TiHf2NbO8 (P2) was studied in MACE-MPA-0 (machine-learned potential), where its bulk modulus equals 149 GPa. Within GGA-PBEsol, vacancy-ordered double perovskite Cs2PtCl6 (Fm-3m) (+1.5% biaxial strain in the (001) plane, other dimensions held) is found to have an average electron effective mass of 0.87 m_0. Within SevenNet-l3i5 (machine-learned potential), Co2Cu2Al (I4/mmm) (remark: doubtful: it relaxed to a cell whose proportions differ from the given one's by over 8%) is found to have an average volume per atom of 11.6 Å³/atom. InGaAlN3 (Cc) ((100) in-plane biaxial strain of +2.4%) was studied in GGA-PBEsol, where its longest N–X distance (X = first-shell neighbor) equals 2.189 Å and its strain perpendicular to the (100) plane equals -1.535 %. D022-TiGa3 (I4/mmm) (+1.6% biaxial strain parallel to (100), zero out-of-plane strain) was studied in PET-OMat-S (machine-learned potential), where its energy relative to the unstrained structure equals 4.671 meV/atom and its mean in-plane normal stress in the tension-positive convention equals 3.040 GPa. AgAsS (Pnma) was studied in GGA-PBE, where its average volume per atom equals 24.2 Å³/atom. Within PBE+D3(BJ), Al2SeS (P-6m2) (pressure: 4 GPa) is found to have an a-axis length of 3.562 Å, a unit-cell parameter c of 15.18 Å, a mass density of 3.285 g/cc, a nearest-neighbor distance averaged over all atoms of 2.350 Å, a minimum first-shell coordination distance d_min of Al of 2.304 Å and a longest Al–X distance (X = first-shell neighbor) of 2.532 Å. Ga6AlP2As5 (Cm) was studied in PET-OMAD-S (machine-learned potential), where its average volume per atom equals 22.0 Å³/atom. Within DFT-LDA, a 2D sheet of In5GaS6 (using the In5GaSe6 cell parameters) (remark: doubtful) is found to have an ionization potential (IP) of 6.31 eV. Within r2SCAN meta-GGA, WSe3 (P4/ncc) is found to have an average electron effective mass of 0.69 m_0. Within PBE+U, Mn2NiMoO6 (R3) is found to have a magnetization M of 0.20 μB per atom. In experiments on CdS (P63mc), the bulk modulus is 59 GPa. Within MACE-MPA-0 (machine-learned potential), wurtzite CdS (P6_3mc) is found to have a bulk modulus of 51 GPa. Experiment gives Nb (Im-3m) a = 3.3 Å (body-centred cubic, 300 K, X-ray diffraction) and a density of 8.58 g/cm³ (298 K, from structural data). Within GGA-PBE, Nb (Im-3m) is found to have an a-axis length of 3.313 Å, a mass density of 8.488 g/cc and a nearest-neighbor distance averaged over all atoms of 2.869 Å. Within GGA-PBE, Sc3BN4 (Cmc2_1) is found to have a ΔHf of -1.32 eV/atom. Within PET-OMat-S (machine-learned potential), In3NPAs (P3m1) is found to have a ΔHf of 0.03 eV/atom. MnCoPdNi (Pmmm) was studied in GGA-PBE, where its average volume per atom equals 12.7 Å³/atom. When unstrained SrTiO3 (perovskite) is measured, the band gap is 3.2 eV (indirect, approximate). Within GGA-PBE, SrTiO3 (R3m) ((11-20) in-plane biaxial strain of +1.5%) (remark: doubtful: the cells may differ in a second way, such as a distortion that only some of them made, so their differences needn't come from the stated change) is found to have a computed band gap of 2.20 eV. FePtNi (P3m1) ((0001) in-plane biaxial strain of +3%) was studied in optB86b-vdW, where its computed band gap equals 0.00 eV. In the lab, Si0.5Ge0.5 (alloy, amorphous) shows an optical gap of 1.43 eV (film, hydrogenated a-Si,Ge:H, about 50 at.% Ge, magnetron sputtered, Tauc plot). 2H-SiGe was studied in HSEsol, where its computed band gap equals 0.93 eV. Au2NiAg (F-43m) was studied in GGA-PBE (remark: doubtful: the cell is unstable against strain in DFT), where its elastic stiffness c11 equals 117.1 GPa, its elastic stiffness c12 equals 142.4 GPa and its elastic stiffness c44 equals 58.42 GPa. When FePd3 (Pm-3m) is measured, the saturation moment per atom is 1 μB (Cu3Au type, approximate value). L12 FePd3 (Pm-3m) was studied in GGA-PBE, where its magnetization M equals 1.08 μB per atom. Sr2Cr3MnO8 (P2_1) was studied in PBE+U, where its magnetization M equals 0.93 μB per atom. Tl2ZnCrF7 (Ima2) was studied in PBE+U, where its magnetization M equals 0.27 μB per atom. Within r2SCAN+rVV10, Ge4SSe2Te (Pm) (uniaxial strain ε = -1.5% along [100]) is found to have a longest Se–X distance (X = first-shell neighbor) of 2.576 Å and a mean transverse strain ε_trans of 0.395 %.